A freestanding sheet of AsS₃Sb was studied in WC (remark: doubtful), where its electron affinity equals 4.91 eV.
C₂Si₉Sn (space group P3, #143) (biaxially strained by +2% in the (0001) plane) was studied in GGA-PBEsol, where its calculated band gap equals 0.48 eV.
BIn₂OTi₄ (space group P-3m1, #164) was studied in r2SCAN meta-GGA, where its volume equals 15.4 Å³/atom.
HfMoO₅ (space group Pm, #6) (uniaxial strain ∥ [100]: -3%) was studied in PBE0@PBE, where its calculated smallest direct gap equals 2.820 eV.
Within RPBE, C₂SrV₂ (space group P4mm, #99) (FM state) (remark: doubtful: it includes the strain energy of another functional's geometry) is found to have a formation energy of -0.15 eV/atom.
Within GGA-PBEsol, Cs₂NiO₂ (space group I4/mmm, #139) is found to have an electron effective mass of 3.93 m_e.
IrMoO₆ (space group P4/mmm, #123) (at 20 gigapascals) was studied in GGA-PBE, where its density of states at the Fermi level equals 0.308 states/eV per atom.
Within GGA-PBEsol, Ruddlesden-Popper O₄Sr₂Zr is found to have a volume of 15.2 Å³/atom.
Within MACE-MPA-0 (machine-learned potential), ScInN2 (space group Pmn21) (+0.8% uniaxial strain along [001]) is found to have an energy relative to the unstrained cell of 0.255 meV/atom and a uniaxial stress, positive in tension of 0.670 GPa.
Within PET-OMat-S (machine-learned potential), Co₂H₆SnZr (space group Amm2, #38) is found to have a formation energy of -0.07 eV/atom.
Within DFT-LDA, Ni3Pb2S2 (space group R-3m) is found to have a volume of 16.7 Å³/atom. Measurements on Ni3Pb2S2 (R-3m) find a volume of 17.51 Å³/atom (diffraction).
C₃GeSi₃Sn (space group P3m1, #156) (under biaxial strain of +2.4% in the (11-20) plane, other dimensions fixed) was studied in PET-OMat-S (machine-learned potential), where its energy relative to the unstrained cell equals 16.51 meV/atom and its mean in-plane stress, positive in tension equals 7.237 GPa.
Within PBE+D3(BJ), rock-salt caesium iodide (biaxially strained by +1.5% in the (001) plane) is found to have an energy relative to the unstrained cell of 2.121 meV/atom and a mean in-plane stress, positive in tension of 0.375 GPa.
Within rev-vdW-DF2, Ge₃Se₄Sn (space group Pm, #6) (uniaxial strain ∥ [100]: +1%) (remark: doubtful) is found to have an electron effective mass of 0.32 m_e.
Within HSE06@PBE, a freestanding sheet of Bi₂Sb₂Se₃Te₃ (biaxially strained in plane by +1.6%) is found to have an ionization potential of 5.63 eV.
Ga₃In₂N₅ (space group R3m, #160) was studied in GGA-PBEsol, where its bulk modulus equals 160 GPa.
GeSi₂ (space group P-3m1, #164) (biaxially strained by -1% in the (0001) plane) was studied in SevenNet-0 (machine-learned potential), where its volume equals 21.1 Å³/atom.
LiPTeO6 (space group Imma) was studied in MACE-MPA-0 (machine-learned potential), where its volume equals 11.9 Å³/atom.
Within GGA-PBE, CNSn₂Ti₄ (space group P-3m1, #164) is found to have a calculated band gap of 0.00 eV.
Within GGA-PBEsol, SiO₂ (silicon dioxide) (space group Cc, #9) (remark: doubtful) is found to have a hole mass (harmonic mean over directions) of 2.507 m_e.
Within optB88-vdW, CMoSiZr (space group R3m, #160) is found to have a density of states within about 0.2 eV of the Fermi level of 0.363 states/eV per atom and a mean Fermi velocity of 2.879 10⁵ m/s.
Pt (platinum) (space group Fm-3m, #225) was studied in GGA-PBEsol, where its volume equals 15.0 Å³/atom. Measurements on Pt (Fm-3m) find a volume of 15.09 Å³/atom (diffraction).
Within r2SCAN meta-GGA, HfP₂S₆ (space group Fdd2, #43) (biaxially strained by -0.5% in the (001) plane) is found to have a longest distance from S to its first shell of neighbours of 2.031 Å and a strain normal to the (001) plane of 0.194 %.
HfSTe (space group P3m1) was studied in rVV10, where its lowest optical phonon at the zone centre (negative if imaginary) equals 83.50 cm⁻¹.
Within GGA-PBEsol, Co₅Ir (space group Amm2, #38) is found to have a calculated band gap of 0.00 eV.
Within GGA-PBE, Ba₂P₂Pb (space group P-4m2, #115) (remark: doubtful: the cell is unstable against strain in DFT) is found to have an elastic constant C11 of 56.22 GPa, an elastic constant C12 of 26.54 GPa, an elastic constant C13 of 27.31 GPa, an elastic constant C33 of 45.08 GPa and an elastic constant C44 of -48.14 GPa.
MoO₈TaV (space group Cm, #8) (biaxially strained by -1.5% in the (010) plane) was studied in MACE-MPA-0 (machine-learned potential), where its energy relative to the unstrained cell equals 4.774 meV/atom and its mean in-plane stress, positive in tension equals -3.839 GPa.
Al₄As₂PSb (space group Pmm2, #25) (under biaxial strain of +3% in the (001) plane, other dimensions fixed) was studied in r2SCAN meta-GGA, where its energy relative to the unstrained cell equals 20.68 meV/atom and its mean in-plane stress, positive in tension equals 4.399 GPa.
Heusler TiAlRu2 (space group Fm-3m) was studied in DFT-LDA, where its density of states within about 0.2 eV of the Fermi level equals 0.862 states/eV per atom and its mean Fermi velocity equals 3.460 10⁵ m/s.
Within GGA-PBE, Ge₃Si₇ (space group R3m, #160) (biaxially strained by +1.6% in the (010) plane) is found to have a hole mass (harmonic mean over directions) of 0.138 m_e, an energy relative to the unstrained cell of 5.951 meV/atom and a mean in-plane stress, positive in tension of 2.794 GPa.
Mo₂S₃Te (space group P-6m2, #187) (under biaxial strain of +2% in the (0001) plane, other dimensions fixed) was studied in PBE+D3(BJ), where its mean distance to the nearest neighbour equals 2.498 Å, its shortest distance from S to its first shell of neighbours equals 2.433 Å and its longest distance from S to its first shell of neighbours equals 2.435 Å.
AsI₃ (arsenic(III) iodide) (space group R-3, #148) was studied in PBE0@PBE, where its calculated band gap equals 3.49 eV. Experiment gives AsI3 (R-3) a band gap of 2.31 eV (90 K, indirect, optical absorption).